Simulation summary

| Crystal | Space group | Case | Theory | Volume [Å³ per atom] | experiment |
|---|---|---|---|---|---|
| tetragonal OsO4 | I-42m, no. 121 | at 2 GPa | r2SCAN+D3(BJ) | 14.0 | OsO4 (C2) at ambient pressure: volume = 16.43 Å³/atom (diffraction) |